With PBEsol, we obtain for the tetragonal GaAgAuCo (110) surface [P4mm] (film 8.2 angstroms in thickness) a γ_surf of 1.3 J m⁻².
With PBE, we obtain for the (010) surface of ZrTiS4 [P21/m] (5.6 Å film) a γ_surf of 0.6 J m⁻².
With PBEsol, we obtain for rutile MgF2 [P42/mnm] a volume of 11 A^3/atom. Experimentally, it has a volume of 10.73 Å³/atom (diffraction).
With PBEsol, we obtain for trigonal MoTaN₂ [P3m1] (remark: without LO-TO splitting) a highest Γ-point phonon frequency of 714 cm^-1.
Calculations on a neutral missing sulfur atom (site 1 of 6) in trigonal ScLiS₂ [P3m1] (supercell of 36 atoms) with PBEsol yield a total magnetization of the cell of 0.000 Bohr magnetons and a largest local magnetic moment (spin contribution) of 0.000 Bohr magnetons.
With HSE06, we obtain for the zinc-blende aluminum antimonide (110) surface (film 10.9 angstroms in thickness) an ionization potential (IP) of 5.3 eV. In the lab, the (110) surface of AlSb (F-43m) shows an ionisation energy of 5.22 eV ((110) face).
With r2SCAN, we obtain for trigonal Hg₂MgS₃ [P3m1] (remark: doubtful) a calculated energy band gap of 0.6 eV.
Calculations on the (311) surface of Sr [Im-3m] (6.5 Å film) with AM05 (remark: doubtful: it includes the strain energy of another functional's geometry) yield a γ_surf of 0.7 J m⁻².
Calculations on a two-dimensional crystal of graphite (carbon) [P6₃/mmc] (4-layer) with r2SCAN+rVV10 yield a minimum optical phonon frequency ω_min at the Γ point (imaginary modes negative) of 18.30 cm^-1.
With PBEsol, we obtain for rhombohedral NiPtTi₂Ge₂ [R3m] an a of 4.070 Å, a unit cell dimension c of 20.01 Å, a mass density of 8.587 g cm⁻³, a ⟨dNN⟩ of 2.444 Å and a shortest interatomic contact of 2.399 Å.
With SevenNet-0 (machine-learned potential), we obtain for ScInSi2O7 [C2] a bulk modulus of 150 GPa.
Calculations on hexagonal ordered Rb₀.₅K₀.₅Sr₃ [P6̄m2] with PET-OMat-S (machine-learned potential) yield a formation energy per atom of 0.1 eV atom⁻¹.
Calculations on rhombohedral scandium(III) telluride [R3̄m] with LAK yield a calculated energy band gap of 0.6 eV.
Calculations on the (11-20) surface of Li2Ag2Cl3Br [R3m] (7.6 Å film) with revPBE+D3(BJ) (remark: doubtful: it includes the strain energy of another functional's geometry) yield a γ_surf of 0.7 J m⁻².
Calculations on antimony on the selenium site (next to 3 V) in hexagonal TaVSe₄ [P6̄m2] (6.25% Sb doping, -0.8% biaxial strain in the (0001) plane) with LDA yield a DOS near EF (about ±0.4 eV) of 0.701 states/eV per atom, a near-EF spin polarization of -5.77 %, a total magnetization of the cell of 2.548 Bohr magnetons and a largest local magnetic moment (spin contribution) of 0.555 Bohr magnetons.
With PBE, we obtain for a thin film exposing the (100) face of PdPt (slab thickness ca. 9 Å, Miller indices {111} referred to the underlying cubic lattice) an a of 2.790 Å, a unit-cell parameter b of 4.847 Å, a ⟨dNN⟩ of 2.762 Å and a thickness d from the bottommost to the topmost atom of 6.911 Å.